Calculated properties

According to DFT-r2SCAN, Li4 O5 Te1 (P$\bar{1}$, no. 2) has an atomic volume of 9.1 Å³ per atom. When it is measured, the volume is 9.12 Å³/atom (diffraction). According to DFT-r2SCAN, As1 Nb8 Se1 (P4/nmm, no. 129) has an atomic volume of 18.5 Å³ per atom. At the DFT-r2SCAN level, Ca1 Li1 N1 (Pnma, no. 62) shows an atomic volume of 14.1 Å³ per atom. According to DFT-r2SCAN, PdP2 (C2/c) has an atomic volume of 16.9 Å³ per atom. According to DFT-r2SCAN, H2 Hf2 Pd1 (I4/mmm, no. 139) has an atomic volume of 12.5 Å³ per atom. At the DFT-PBE level, fluorite-type lanthanum dihydride shows an atomic volume of 15.1 Å³ per atom. Measurements on LaH2 (Fm-3m) find a volume of 15.09 Å³/atom (diffraction). According to r²SCAN+rVV10, Ag1 Ba1 P1 (P4/nmm, no. 129) has an atomic volume of 25.1 Å³ per atom. In experiments on Ag1 Ba1 P1 (P63/mmc), the volume is 25.76 Å³/atom (diffraction). At the r²SCAN+rVV10 level, O2 Sb1 Tl1 (P2$_{1}$/m, no. 11) shows an atomic volume of 20.5 Å³ per atom. According to DFT-r2SCAN, Mg2 O3 Zn1 (Immm, no. 71) has an atomic volume of 9.4 Å³ per atom. At the r²SCAN+rVV10 level, La7 Te8 (Fm$\bar{3}$m, no. 225) shows an atomic volume of 35.6 Å³ per atom. According to DFT-PBEsol, Ba1 Hf1 N2 (P4/nmm, no. 129) has an atomic volume of 17.5 Å³ per atom. At the DFT-r2SCAN level, GaAlO3 (Pna21) shows an atomic volume of 9.6 Å³ per atom.